First-principles data

* In3Ga5N8 in P3m1: DFT (PBEsol) bulk modulus K 162 GPa
* FeAl in Cmcm: r2SCAN+rVV10 E_form -0.08 eV/atom [expt.: FeAl (Pm-3m): formation enthalpy -50 kJ/mol (thermochemical measurement)]
* LiMgZrAu in F-43m: SCAN+rVV10 mean atomic volume 17.4 A^3/atom
* Ba4SrTe5 in R-3m: DFT (LDA) (remark: doubtful: it includes the strain energy of another functional's geometry) E_form -1.85 eV/atom
* B2NP in Pmc2_1: DFT (PBEsol) (remark: without LO-TO splitting) highest optical phonon frequency at Γ 956 cm-1
* Ag2Zn2In2Se3S3 in P1: DFT (PBEsol) (remark: doubtful: it relaxed to a cell whose proportions differ from the given one's by over 8%) bulk modulus K 61 GPa
* ordered In0.25Al0.75N in Pm, on the lattice of GaAl3N4: EV93 theoretical minimum direct energy gap 2.780 eV
* Sr2ZnCdO2Te2 in Cm: SevenNet-0 (machine-learned potential) E_form -1.58 eV/atom
* MgSn2S2Se in I4/mmm: DFT (r2SCAN) harmonic mean of the directional hole effective masses 0.200 m_0, optical transition energy (median) 3.183 eV
* Ti2W in I4/mmm: hybrid DFT (HSE06) (remark: doubtful: it includes the strain energy of another functional's geometry) E_form 0.11 eV/atom
* SiGe2S6 in Fdd2: DFT (r2SCAN) (remark: doubtful: two programs disagree under PBEsol) mean atomic volume 27.5 A^3/atom
* Na2AlGaS4 in I-4: r2SCAN+D3(BJ) mean atomic volume 22.0 A^3/atom
* NbVRh2Pt2Zn2 in C222: DFT (r2SCAN) average distance d_avg from V to the 12 nearest atoms 2.724 Å
* NiAl in C2/m: MS-PBEl (remark: doubtful: it includes the strain energy of another functional's geometry) E_form -0.60 eV/atom [expt.: NiAl (β, Pm-3m): formation enthalpy -118.5 kJ/mol]
* Zr6Zn4InSn in I4/mmm: PET-OMAD-S (machine-learned potential) GH 45.36 GPa, VRH-averaged elastic modulus E 118.9 GPa, largest normal-mode wavenumber at the simulation cell's Brillouin-zone center 229.5 cm-1, excess enthalpy over a mechanical mixture of P4/mmm Zr3Zn2In and P4/mmm Zr3Zn2Sn -7.191 meV/atom, Poisson's ratio (Voigt–Reuss–Hill average) 0.310, polycrystalline longitudinal sound velocity 4.654 km/s
* Ta2NbC2Si in I4mm: DFT (r2SCAN) E_form -0.38 eV/atom
* Ba3La in P-6m2, on the lattice of Ba3Sr: DFT (LDA) D(E) averaged from about 0.2 eV below to about 0.2 eV above EF 1.542 states/eV per atom
* rocksalt AgCl in Fm-3m: PET-OMAD-S (machine-learned potential) mean atomic volume 20.2 A^3/atom [expt.: volume 21.33 Å³/atom (diffraction)]
* BaGe2O5 in C2/c: SevenNet-0 (machine-learned potential) lowest q = 0 optical phonon frequency ν_opt (minus sign if imaginary) -105.1 cm-1
* AlZr4InC2 in P-6m2: DFT (PBEsol) D(E) averaged from about 0.2 eV below to about 0.2 eV above EF 0.312 states/eV per atom, GH 93.66 GPa, VRH-averaged elastic modulus E 226.7 GPa, single-crystal elastic constant C11 272.7 GPa, single-crystal elastic constant C12 65.72 GPa, single-crystal elastic constant C13 65.77 GPa
* IrPtSn4 in P4/mmm, +1.6% biaxial strain in the (001) plane: DFT (r2SCAN) theoretical band gap Eg 0.00 eV
* MnPt8 in I4/mmm, +6.75% shear strain between [100] and [001]: r2SCAN+rVV10 magnetic moment 0.56 Bohr magnetons per atom
* CaY2SnC in P4/mmm: DFT (LDA) E_form -0.64 eV/atom
* Cs2RbTlCl4 in I4/mmm, +1% uniaxial strain along [001]: r2SCAN0 theoretical minimum direct energy gap 5.970 eV, strain energy per atom 0.311 meV/atom, σ_uniaxial (tensile > 0) 0.342 GPa